Within PBE, In3Y2N5 (I4/mmm) (remark: doubtful: the gap is so narrow that the bands may be inverted) is found to have an electron effective mass of 0.09 mₑ.
Within GFN1-xTB (tight binding), TiSi3C4 (P-4m2) (under uniaxial strain of +2.4% in the [001] direction) is found to have an E_strain of 3.618 meV/atom and a uniaxial stress σ (positive in tension) of 4.321 GPa.
Within SCAN, NbMoRuAu (F-43m) (at 2 GPa) is found to have an electronic DOS in a window of about ±0.2 eV centered on the Fermi energy of 1.474 states/eV per atom and an average Fermi velocity of 2.603 10⁵ m/s.
AgMo (Cmmm) was studied in r2SCAN (remark: without LO-TO splitting), where its top zone-centre optical mode equals 204 1/cm.
Al6WTi (P4/mmm) was studied in PBE, where its compression modulus equals 124 GPa.
Within PBE+D3(BJ), 2H-WSe2 (P63/mmc) is found to have a c13 of 13.05 GPa, a c33 of 67.34 GPa, a c44 of 23.36 GPa and a polycrystalline Poisson's ratio ν (Hill average) of 0.191. Measurements on WSe2 (2H, P63/mmc) find a C33 of 52.1 GPa (few layers, 300 K, Raman spectroscopy with linear chain analysis) and a C44 of 18.6 GPa (few layers, 300 K, Raman spectroscopy with linear chain analysis).
Within r2SCAN, YBO3 (yttrium borate) (Pnma) (at a pressure of 3 GPa) is found to have a calculated lowest direct bandgap of 5.463 eV.
Within LDA, alpha-PbO (P4/nmm) (-1.5% biaxial strain in the (001) plane) is found to have a volume of 19 Å^3/atom. Measurements on unstrained PbO (P4/nmm) find a volume of 19.64 Å³/atom (2 K, diffraction).
Within HSE06, Pb2TiSiO6 (Fm-3m) is found to have a calculated bandgap of 3.1 eV.
Hf2AgScO6 (I-42m) was studied in PBEsol, where its volume equals 12 Å^3/atom.
Within HSEsol, a freestanding sheet of SbScSeTe2 (remark: doubtful) is found to have an ionisation energy of 4.8 eV.
rock-salt barium selenide (at a pressure of 0.5 GPa) was studied in PET-OMat-S+D3(BJ) (machine-learned potential), where its volume equals 36 Å^3/atom. In experiments on BaSe (Fm-3m) at ambient pressure, the volume is 35.94 Å³/atom (diffraction).